Simulation summary

## Sr2GdO4 (Pbam)
DFT-PBEsol results
theoretical E_g: 0.00 eV

## Ag2GeSiS4 (Pmn2_1)
DFT-HSE06 results
theoretical E_g: 2.54 eV

## NiCu5Al6 (Cmmm)
DFT-PBEsol results
theoretical E_g: 0.00 eV

## GeO2, (001) slab, about 10 Å thick, with tellurium in place of the outermost oxygen
DFT-r2SCAN results
theoretical E_g: 1.73 eV

## Hf3Mo2Pd (Cmmm), (010) facet, slab thickness = 20.6 Å
DFT-HSE06 results
theoretical E_g: 0.00 eV

## RuNi4Ag3 (P1)
DFT-PBEsol results
theoretical E_g: 0.00 eV

## CoAuIn3 (P3m1), (11-20) facet, slab thickness = 9.0 Å
HISS results
theoretical E_g: 0.00 eV

## BaScAu (P4/nmm)
HSE12s+SOC results
theoretical E_g: 0.00 eV

## SrTl3 (Pm-3m), (111) facet, slab thickness = 14.1 Å
vdW-DF3-opt1 results
theoretical E_g: 0.00 eV

## SrRh2Ga2 (P4/nmm), (100) facet, slab thickness = 4.3 Å
DFT-PBEsol results
theoretical E_g: 0.00 eV

## UNI (P4/nmm), two-dimensional structure, layer count 2
HSE06+D3(BJ) results
remark: doubtful
theoretical E_g: 1.01 eV

## MgTe (P4_2/mnm), (100) facet, slab thickness = 7.8 Å
HSEsol results
theoretical E_g: 3.49 eV
expt.: bulk MgTe (F-43m): band gap = 3.5 eV (quoted in the Experimental column of Table 1)

## CuInGa3 (P2_1/m)
DFT-r2SCAN results
theoretical E_g: 0.00 eV

## Co2PtNi2Al5 (P4/mmm)
r2SCAN+rVV10 results
theoretical E_g: 0.00 eV

## Nb5Mo (P4/mmm)
HISS results
theoretical E_g: 0.00 eV

## Zr5Se8 (R-3m)
MVS results
theoretical E_g: 0.00 eV